First-principles data

Li2HgPb in P6_3/mmc, hexagonal, with the lattice vectors of Li2MgPb
functional: DFT-PBEsol
remark: doubtful
electronic density of states near the Fermi level (within about 0.2 eV): 0.104 states/eV per atom

ordered Zn0.5Cd0.5Se in P3m1, trigonal
functional: DFT-PBE
mass per unit volume: 5.230 g/cm^3
average nearest-neighbor distance ⟨dNN⟩: 2.538 Å
lattice parameter a: 4.207 Å
cell parameter along the c axis: 6.954 Å
Zn-site bond length averaged over the 4 nearest neighbours: 2.529 Å

RbAsTe2 in P4/mbm
functional: DFT-PBEsol
electronic density of states near the Fermi level (within about 0.2 eV): 0.695 states/eV per atom

LuMg3 in Pm-3m
functional: rev-vdW-DF2
incompressibility: 40 GPa

HgZnSe2 in P63mc
functional: DFT (LDA)
calculated band gap: 0.0 eV

8H-ZnS, +0.5% (10-10) biaxial strain
functional: Stillinger-Weber (force field)
volume: 20 Å³/atom
observed: unstrained ZnS (8-layer polytype, P63mc): volume 19.71 Å³/atom (diffraction)

Y2InGaO6 in P-6m2, hexagonal, +1% (0001) biaxial strain
functional: AM05
calculated band gap: 2.3 eV

PbCdSeTe in R3m, rhombohedral, [11-20] axis strained uniaxially by +1.5%
functional: mBJ
calculated band gap: 0.6 eV

Cs3TiF7 in P4/mbm, tetragonal, -2.4% (001) biaxial strain
functional: PET-MAD-S 1.6 (machine-learned potential)
volume: 20 Å³/atom
observed: unstrained Cs3TiF7 (P4/mbm): volume 20.60 Å³/atom (diffraction)

Cu3In2AlO6 in C2/m, monoclinic, [100] axis strained uniaxially by +2%
functional: CHGNet 0.3.0 (machine-learned potential)
ΔE vs. the undeformed cell: 2.859 meV per atom
σ_uniaxial (tensile > 0): 3.798 GPa

BaSrTi2O6 in Pmm2, orthorhombic
functional: rev-vdW-DF2+U
calculated band gap: 2.2 eV
observed: Ba0.5Sr0.5TiO3 (alloy, Pm-3m): optical gap 3.96 eV (film)

MgCdSn2Se4 in Cmmm, orthorhombic, [001] axis strained by +1.6%, remaining dimensions unchanged
functional: DFT-PBE
electronic density of states near the Fermi level (within about 0.2 eV): 0.148 states/eV per atom
ΔE vs. the undeformed cell: 1.568 meV per atom
σ_uniaxial (tensile > 0): 1.330 GPa

CoNiSi in F-43m, cubic
functional: DFT-PBEsol
mass per unit volume: 6.510 g/cm^3
average nearest-neighbor distance ⟨dNN⟩: 2.294 Å
lattice parameter a: 5.297 Å
Co-site bond length averaged over the 4 nearest neighbours: 2.294 Å

HfZr2TiS8 in I-42m, tetragonal
functional: DFT-PBEsol
calculated band gap: 0.6 eV

ordered In0.5Ga0.5P in P3m1, trigonal, with the lattice vectors of InGaAs2
functional: PET-OMat-S (machine-learned potential)
Voigt–Reuss–Hill shear modulus: 33.07 GPa
isotropic Young's modulus in the Voigt–Reuss–Hill (VRH) scheme: 74.29 GPa
C11: 78.58 GPa
C12: 14.27 GPa
C13: 3.91 GPa
C33: 94.60 GPa

Cs in Fm-3m
functional: PBE+D4
electronic density of states near the Fermi level (within about 0.2 eV): 1.214 states/eV per atom
average electron speed at the Fermi level: 5.711 10⁵ m/s
total energy with respect to the body-centered cubic phase: -2.55 meV per atom

MoW2N3 in I4/mmm, tetragonal, P = 2 GPa
functional: DFT-r2SCAN
volume: 10 Å³/atom

MgBr2, 2D form
functional: DFT-r2SCAN
average electron effective mass: 0.40 mₑ

SiBr4 in P2_1/c, monoclinic, +1% (100) biaxial strain
functional: DFT (LDA)
average electron effective mass: 0.79 mₑ

cubic perovskite CsPbF3, [111] axis strained uniaxially by +0.5%
functional: mBJ
calculated band gap: 3.6 eV

Mg6CdZnO8 in C2/m, monoclinic, [100] axis strained by +2.25%, remaining dimensions unchanged
functional: DFT-PBE
hole effective mass (harmonic mean over directions): 1.048 mₑ
ΔE vs. the undeformed cell: 4.442 meV per atom
σ_uniaxial (tensile > 0): 6.489 GPa

NiCuAl2 in P4/mmm, tetragonal, -2% (001) biaxial strain
functional: DFT-PBE
remark: without LO-TO splitting
maximum zone-center phonon frequency (no LO-TO splitting): 331 cm⁻¹

MnCo in Pm-3m, cubic, under biaxial strain of +3% in the (111) plane, other dimensions fixed
functional: SCAN
electronic density of states near the Fermi level (within about 0.2 eV): 0.871 states/eV per atom
average electron speed at the Fermi level: 3.250 10⁵ m/s
electron spin polarization in an energy window around EF: 64.38 %
largest on-site spin moment: 3.177 μ_B
ΔE vs. the undeformed cell: 30.07 meV per atom
average of the two in-plane principal stresses (tension taken as positive): 12.64 GPa

LiMnNbO4 in Imma, orthorhombic
functional: DFT (LDA)
remark: not the ground state
volume: 11 Å³/atom

Pb2TiSiO6 in P4/mmm, tetragonal
functional: SevenNet-0 (machine-learned potential)
incompressibility: 175 GPa

BaCl2 in Pnma, orthorhombic, -1.5% (100) biaxial strain
functional: MACE-MPA-0 (machine-learned potential)
volume: 30 Å³/atom
observed: unstrained BaCl2 (Pnma): volume 29.24 Å³/atom (diffraction)

CsRbPb2Br6 in P4/mmm
functional: DFT-PBEsol
ΔHf: -1.4 eV atom⁻¹

Mg5S2Se2Te in I-4m2, tetragonal
functional: DFT-PBE
remark: without LO-TO splitting
maximum zone-center phonon frequency (no LO-TO splitting): 344 cm⁻¹

PbSnNb2O6 in P4/mmm, tetragonal, +2.4% (100) biaxial strain
functional: MACE-MPA-0 (machine-learned potential)
ΔE vs. the undeformed cell: 13.54 meV per atom
average of the two in-plane principal stresses (tension taken as positive): 6.489 GPa

TiHf2VO8 in P2, monoclinic
functional: SCAN
largest on-site spin moment: 0.963 μ_B

TlGaPAs in R3m, rhombohedral, with the lattice vectors of InGaPAs
functional: PET-OMAD-S (machine-learned potential)
remark: without LO-TO splitting
maximum zone-center phonon frequency (no LO-TO splitting): 348 cm⁻¹

ordered Sr0.5Ca0.5Te in P4/mmm, tetragonal
functional: PET-OMat-S (machine-learned potential)
Voigt–Reuss–Hill shear modulus: 21.57 GPa
isotropic Young's modulus in the Voigt–Reuss–Hill (VRH) scheme: 53.87 GPa
C11: 62.92 GPa
C12: 30.33 GPa
C13: 13.83 GPa
C33: 79.74 GPa